SrIrO6I (space group P312, No. 149) was studied in SevenNet-l3i5 (machine-learned potential), where its elastic constant C44 equals 33.38 GPa, its Poisson's ratio (Hill average) equals 0.334, its longitudinal speed of sound in a polycrystal equals 4.533 km/s, its transverse speed of sound in a polycrystal equals 2.261 km/s and its elastic Debye temperature equals 305.0 K.

ordered Mg0.2Zn0.8S0.6Te0.4 (space group I-4m2, No. 119) was studied in r²SCAN, where its lowest optical phonon at the zone centre (negative if imaginary) equals 39.76 cm⁻¹, its mean lattice thermal conductivity at 300 K equals 7.119 W/(m K), its lattice thermal conductivity across the c axis at 300 K equals 8.729 W/(m K) and its mean lattice thermal conductivity at 300 K with a single isotope of each element equals 7.309 W/(m K).

ZrPt2S3Se3 (space group P3m1, No. 156) was studied in r2SCAN+D3(BJ), where its lattice constant a equals 3.647 Å, its lattice constant c equals 16.40 Å, its density equals 7.159 g/cm³ and its mean distance to the nearest neighbour equals 2.504 Å.

When Ag2ZnSiO4 (Pc) is measured, the volume is 12.98 Å³/atom (diffraction). Within r2SCAN+D3(BJ)-ATM, Ag2ZnSiO4 (space group I-42m, No. 121) is found to have a volume of 12.7 Å³/atom.

Experimentally, Cu3N (Pm-3m) has a smallest direct gap of 1.9 eV (direct Tauc gap, N-rich film sputtered in N2+Ar at 5.0 Pa, surface oxidised, transmission). Cu3N (space group Pm-3m) (+0.8% biaxial strain in the (110) plane) was studied in MS2, where its calculated smallest direct gap equals 0.691 eV.

PbGe8C (space group R3m, No. 160) was studied in r²SCAN, where its calculated band gap equals 0.00 eV.

Experimentally, MoN (P63mc) has a volume of 10.01 Å³/atom (diffraction). WC-type molybdenum mononitride was studied in r2SCAN+rVV10, where its volume equals 10.1 Å³/atom.

Within PBEsol, TaTiSi (space group I4/mmm, No. 139) is found to have a lowest optical phonon at the zone centre (negative if imaginary) of 101.5 cm⁻¹.

When unstrained Cr3Si (Pm-3n) is measured, the volume is 11.81 Å³/atom (diffraction). Within PET-OMAD-S (machine-learned potential), trichromium silicide (Cr3Si) (space group Pm-3n, No. 223) (ε_biax = -2% in the (111) plane) is found to have a volume of 10.8 Å³/atom.

Within PBEsol, ordered In0.25Ga0.25Al0.5N (space group R-3m, No. 166) (ε_biax = -1% in the (0001) plane) is found to have an energy relative to the unstrained cell of 3.583 meV/atom and a mean in-plane stress, positive in tension of -5.940 GPa.

SrScInSnO6 (space group R3) was studied in HSE06, where its volume equals 13.3 Å³/atom.

Ge4SF6 (space group R3) (at 4.5 GPa) was studied in SevenNet-l3i5+D3(BJ) (machine-learned potential) (remark: doubtful: it relaxed to a cell whose proportions differ from the given one's by over 8%), where its lowest optical phonon at the zone centre (negative if imaginary) equals 66.87 cm⁻¹.